Calculated properties

According to HSE06@PBE, B6P (R-3m, rhombohedral) (at p = 4.5 GPa) (remark: doubtful: the k-points may have missed a band edge, or a crossing of bands) has a theoretical min. direct gap of 3.534 eV.

According to PBEsol, hexagonal InGaO3 (P63/mmc, hexagonal) (at p = 3 GPa) has a theoretical min. direct gap of 1.872 eV. Experiment gives InGaO3 (β-Ga2O3 type, C2/m) at ambient pressure a band gap of 3.3 eV (approximate).

According to PBEsol, BaPbSn2O6 (P4/mmm, tetragonal) (+1% axial strain in the [100] direction) has a theoretical min. direct gap of 1.753 eV.

At the TPSS level, scheelite-type HfSiO4 (I41/a, tetragonal) shows a theoretical min. direct gap of 5.162 eV.

At the GW (G0W0@PBE) level, Sn2S3Se (P3m1) (-1% biaxial strain in the (0001) plane) shows a theoretical min. direct gap of 1.883 eV.

According to HSE06@PBE, W3MoS2Se6 (Pm, monoclinic) (+3% axial strain in the [010] direction) has a theoretical min. direct gap of 1.714 eV.

According to HSE06@PBE, Ru4Ge3Si (R3) (-2.25% biaxial strain in the (0001) plane) (remark: doubtful: the k-points may have missed a band edge, or a crossing of bands) has a theoretical min. direct gap of 0.455 eV.

According to LDA, WMo3S6Se2 (Pm, monoclinic) (+1% axial strain in the [010] direction) has a theoretical min. direct gap of 1.394 eV.

According to PBEsol, ZrTi2O6 (C2, monoclinic) (biaxially strained by +1.5% in the (100) plane) has a theoretical min. direct gap of 3.777 eV.

At the PBE+D3 level, AgHgAsS3 (Cc) shows a theoretical min. direct gap of 1.263 eV. Experiment gives it an optical gap of 1.9 eV (at an unstated temperature).

According to HSE06@PBE, SnGe2Te3 (Cm, monoclinic) (biaxially strained by -1% in the (100) plane) has a theoretical min. direct gap of 0.528 eV.

According to LDA, GaAl4As5 (Imm2, orthorhombic) has a theoretical min. direct gap of 1.358 eV.